Simulation summary

Crystal & Symmetry & System & measured & Functional & Remark & Average volume per atom [Å^3/atom] \\
\hline
TaMoW2 & P2/m & - & - & SevenNet-0 (machine-learned potential) & - & 16.6 \\
GeSn2 & P3m1, #156 & - & - & r2SCAN+SOC & - & 31.1 \\
BaPt2BAs & I4mm, #107 & - & - & DFT-r2SCAN & - & 20.2 \\
Nb2TiSnS8 & P-1, #2 & - & - & r2SCAN+D3(BJ) & - & 20.7 \\
TiNb2Cr & P4/mmm, #123 & - & - & DFT-PBEsol & - & 15.6 \\
RhIr3 & Cmmm, #65 & - & - & PET-MAD-S 1.6 (machine-learned potential) & - & 14.1 \\
Sc2Au2SnGe & P-4m2 & - & - & DFT (LDA) & - & 20.5 \\
ordered Mg0.5Zn0.5O & P-6m2, #187 & pressure: 1.5 GPa & - & DFT-PBEsol & - & 11.1 \\
LuIn2Al & P4/mmm, #123 & - & - & rVV10 & - & 22.8 \\
ReIn & P6/mmm, #191 & - & - & AM05 & - & 20.0 \\
LaNiPdAs2 & F222, #22 & - & - & PET-OMat-S (machine-learned potential) & - & 18.8 \\
GeInSbSe & P3m1, #156 & - & - & rVV10 & - & 30.5 \\
H & Pa-3 & at 3 GPa & - & r2SCAN+D3(BJ) & doubtful: two programs disagree under rVV10 & 6.8 \\
TaNbO2Br4I2 & Cm, #8 & - & - & r2SCAN+D3(BJ) & - & 28.0 \\
GaAl2P3 & P3m1, #156 & - & - & GFN1-xTB (tight binding) & - & 21.8 \\
SnGeSi4 & Cm, #8 & - & - & GFN1-xTB (tight binding) & - & 23.7 \\
SrCuN & P42/mmc, #131 & - & SrCuN (Pnma): volume 17.92 Å³/atom (diffraction) & MACE-MPA-0 (machine-learned potential) & - & 17.6 \\
Hf3TiC2Ge2 & P3m1, #156 & - & - & PET-OMat-S (machine-learned potential) & - & 15.4 \\
Cu2In & Cmcm, #63 & (001) biaxial strain, ε = +1% & - & r2SCAN+D3(BJ)-ATM & - & 14.9 \\
CaYCu2Ge2 & P-3m1, #164 & - & - & PET-OMat-S (machine-learned potential) & - & 19.8 \\
Zn2SiO4-III & Pnma & - & Zn2SiO4 (R-3): volume 12.46 Å³/atom (diffraction) & rigid-ion Morse (force field) & - & 12.1 \\
LiCdAs & P63mc, #186 & - & - & MS-B86bl & - & 20.8 \\
RbK2F3 & Immm, #71 & - & - & CAM-B3LYP & - & 21.3 \\
LiGaSe2 & P-4m2, #115 & - & LiGaSe2 (Pna21): volume 22.98 Å³/atom (diffraction) & DFT-PBEsol & - & 22.7 \\